Simulation summary

## hexagonal As3 B2 Ga1 (P6_3mc), under biaxial strain of -0.5% in the (0001) plane
PET-OMat-S (machine-learned potential) results
atomic volume: 16.7 A^3/atom

## monoclinic Au4 Ge3 Si1 Y4 (Cm), under biaxial strain of +2.4% in the (010) plane
PBEsol results
atomic volume: 20.7 A^3/atom

## cubic Cd1 Cs1 F6 Ni1 Rb1 (F-43m), ferromagnetic (111) planes stacked antiferromagnetically
r²SCAN results
atomic volume: 15.6 A^3/atom

## LaPdP (P63/mmc)
PET-OMAD-S (machine-learned potential) results
atomic volume: 20.4 A^3/atom

## tetragonal ZrScCu intermetallic (P4/nmm)
PBEsol results
atomic volume: 18.9 A^3/atom

## orthorhombic barium titanium ruthenium oxide Ba4TiRuO8 (Cmmm)
PBEsol results
atomic volume: 14.9 A^3/atom

## tetragonal Nb3In intermetallic (P4/mmm)
HSE06 results
atomic volume: 18.7 A^3/atom
lab value: Nb3In (Pm-3n): volume 18.64 Å³/atom (diffraction)

## orthorhombic SnS (stannous sulfide) (Pmn2_1)
optB88-vdW results
atomic volume: 25.7 A^3/atom
lab value: SnS (Pnma): volume 24.19 Å³/atom (diffraction)